DFT results

Task: estimate the r²SCANh result for PbHg7Zn24S32 (space group #8).
Answer: atomic volume 21 A^3/atom

Task: estimate the HSE06 hybrid DFT result for K3Al2As3 (space group #11).
Answer: calculated energy gap 2.0 eV

Task: estimate the r2SCAN meta-GGA result for NaLaPdO3 (space group #12).
Answer: net magnetic moment μ 0.0 μB/atom

Q: What does r²SCAN+U+rVV10 give for ZnMn3O7·3H2O (space group R-3)?
A: The bulk modulus K is 93 GPa.

Task: estimate the r2SCAN meta-GGA result for Na2P2S6 (space group #11).
Answer: net magnetic moment μ 0.0 μB/atom

Task: estimate the r2SCAN meta-GGA result for Ra8HfTi7O24 (space group I4mm).
Answer: net magnetic moment μ 0.0 μB/atom

Task: estimate the the study of a defect (r²SCAN+rVV10, against HSE06's band edges) result for As on the Se site in ordered Mg0.75Cd0.25Se (space group #215).
Answer: defect formation enthalpy at mid-gap EF under the growth conditions most favourable to the defect 1.54 eV

Q: What does r2SCAN meta-GGA give for O3-NaScO2 (space group #166)?
A: The density ρ is 3.56 g/cc, the energy relative to competing phases is -195 meV per atom and the cohesive energy Ec is 5.81 eV per atom.

Q: What does HSE06 hybrid DFT give for K2(N3)Br (space group #127)?
A: The atomic volume is 22 A^3/atom.

Measurements on SrBi2O6 (P-31m) find a volume of 15.77 Å³/atom (diffraction).
Task: estimate the GGA-PBEsol result for SrBi2O6 (space group P-31m).
Answer: atomic volume 16 A^3/atom

Q: What does r²SCAN+rVV10 give for the Ag2ZnSiTe4(102) surface (space group #82)?
A: The surface energy per unit area is 0.5 J m-2.

As measured, Ti6O (P-31c) has a volume of 15.49 Å³/atom (diffraction).
Task: estimate the r2SCAN meta-GGA result for Ti6O (space group #163) (no spin).
Answer: atomic volume 15 A^3/atom